Simulation summary

| Formula | Space group | Case | Functional | Remark | K0 [GPa] | lab value |
|---|---|---|---|---|---|---|
| GaSeS | P-1 | - | PET-MAD-S 1.6+D3(BJ) (machine-learned potential) | - | 33 | - |
| Mn2Fe3GaS8 | R-3m | - | MACE-MPA-0 (machine-learned potential) | - | 57 | - |
| ordered Mg0.2Zn0.8S0.8Te0.2 | I-4m2 | - | MACE-MPA-0 (machine-learned potential) | - | 58 | - |
| Rh-Zn compound RhZn7 | Fm-3m | in the unit cell of RhPd7 | SG4 | - | 93 | - |
| lithium sulfide (Li2S) | P63/mmc | - | PBEsol+D3(BJ) | - | 45 | Li2S (Fm-3m): bulk modulus = 52 GPa |
| MoMn2Ga | Fm-3m | - | r²SCAN | doubtful | 131 | - |
| W3S5Se | P3m1 | - | GFN1-xTB (tight binding) | doubtful: it relaxed to a cell whose proportions differ from the given one's by over 8% | 61 | - |
| CsPdO6Br | P312 | in the unit cell of CsPdO6I | SevenNet-l3i5 (machine-learned potential) | - | 36 | - |
| ordered NaIn0.5Ga0.5Se2 | Amm2 | - | MACE-MPA-0 (machine-learned potential) | - | 32 | - |
| Hf-W compound HfW2 | P63/mmc | - | HSE06 | - | 236 | - |
| Sb2Te3 | R-3c | - | PET-OMAD-S (machine-learned potential) | doubtful: the cell is unstable against strain in DFT | 37 | Sb2Te3 (alpha, rhombohedral, R-3m): bulk modulus = 36.1 GPa (powder, equation of state from earlier experiments) |
| lanthanum nickel nitride (La3NiN3) | P4/mmm | - | r²SCAN | - | 126 | - |
| zirconium platinum germanide (ZrPt3Ge4) | Pm | - | MACE-MPA-0 (machine-learned potential) | - | 126 | - |
| Ti-Mo compound TiMo | Fd-3m | - | PBEsol | - | 189 | - |
| GaB3N3As | P3m1 | - | GFN1-xTB (tight binding) | - | 185 | - |
| ordered Sn0.5Ge0.5O2 | Cmmm | - | r²SCAN | - | 230 | - |
| Mo-Rh-Al compound Mo2RhAl | P4/mmm | in the unit cell of Mo2RhCo | PBEsol | - | 328 | - |
| YTiZrIr2 | I-4m2 | - | PBEsol | - | 149 | - |
| Hf-Fe-Rh-Al compound HfFeRhAl | F-43m | - | PBEsol | - | 203 | - |
| Zr-Ta-Nb compound ZrTaNb | P3m1 | - | MACE-MPA-0 (machine-learned potential) | - | 123 | - |
| Mg5ZnSSe5 | R3 | - | PET-MAD-S 1.6 (machine-learned potential) | - | 51 | - |
| Ir-Cu compound Ir5Cu | P4/mmm | - | PBEsol | - | 330 | - |
| SrMg2As2O8 | R-3 | - | SevenNet-0 (machine-learned potential) | - | 53 | - |
| Ir-Ti-Al compound IrTi4Al5 | P4/mmm | - | r²SCAN | - | 134 | - |
| Nb-Ir-Al compound NbIr3Al2 | P4/mmm | - | SG4 | - | 265 | - |
| Fe7Ni | P2/m | - | EAM (force field) | - | 165 | - |
| Ti3VRh4 | I4/mmm | - | PET-OMat-S (machine-learned potential) | - | 186 | - |
| Lu2GeSe | R-3m | - | PBEsol | - | 74 | - |
| Ni-Ag-Al compound Ni4AgAl3 | P4/mmm | - | PET-OMat-S (machine-learned potential) | - | 154 | - |
| cesium sodium phosphide (CsNa2P) | R-3m | in the unit cell of CsNa2As | PET-OMat-S (machine-learned potential) | - | 10 | - |
| TiVPb2S8 | P-3m1 | - | rVV10 | - | 39 | - |
| beta-CuCNS | R3m | - | PBEsol | - | 57 | - |